crystal	space group	case	method	remark	result	expt.
S₄SeZn₅	R3m, no. 160	-	Stillinger-Weber (force field)	-	lowest q = 0 optical phonon frequency ν_opt (minus sign if imaginary) 46.81 cm⁻¹	-
As₃In₄P	R3m, no. 160	-	r2SCAN	-	unit cell dimension a 4.284 Å; length of lattice vector c 41.97 Å; calculated density 5.340 g cm⁻³; nearest-neighbor distance averaged over all atoms 2.610 Å; smallest first-neighbour distance of phosphorus 2.562 Å; distance from P to its farthest first-shell neighbor 2.599 Å	-
N₈Si₅Ti	I4̄, no. 82	-	GLLB-SC	-	harmonic mean of the directional hole effective masses 1.464 mₑ	-
Pt6GeSi2	P31m	at 8 GPa	PBE	-	electronic density of states near the Fermi level (within about 0.2 eV) 0.176 states/eV per atom	-
delafossite copper(I) chromite	-	pressure: 6 GPa	optB88-vdW	doubtful: the cell isn't fully relaxed	atomic volume 10.6 Å³/atom	CuCrO2 (R-3m) at ambient pressure: volume 10.91 Å³/atom (diffraction)
As₃BGa₆Sb₄	R3m, no. 160	-	PET-OMat-S (machine-learned potential)	-	C44 30.18 GPa; VRH Poisson's ratio 0.240; Vickers hardness HV from an empirical formula 5.078 GPa; polycrystalline longitudinal sound velocity 4.315 km s⁻¹; transverse acoustic velocity vT in polycrystalline form 2.524 km s⁻¹; elastic Debye temperature θD 282.6 K	-
Ge₂Ni₃PtSi₂	Pm, no. 6	pressure: 6 GPa	r2SCAN	-	calculated energy gap 0.00 eV	-
β-lithium aluminide	Fd3̄m, no. 227	-	LDA	-	electronic density of states near the Fermi level (within about 0.2 eV) 0.192 states/eV per atom; ⟨vF⟩ 5.407 10⁵ m/s	-
PtS₂Se₂Zr	-	two-dimensional structure, biaxial strain ε∥ = +3.2%	PBE	-	nearest-neighbor distance averaged over all atoms 2.490 Å; height difference Δz between the highest and lowest atoms 3.108 Å; smallest first-neighbour distance of zirconium 2.477 Å; distance from Zr to its farthest first-shell neighbor 2.891 Å	-
GeSi₁₁	P3m1, no. 156	-	PBEsol	-	atomic volume 20.2 Å³/atom	-
BaO₂PSb	P4/mmm, no. 123	-	MACE-MPA-0 (machine-learned potential)	-	atomic volume 19.7 Å³/atom	-
Ba₂O₉PbSn₃	P4/mmm, no. 123	pressure: 5 GPa	r2SCAN	doubtful	harmonic mean of the directional hole effective masses 1.450 mₑ	-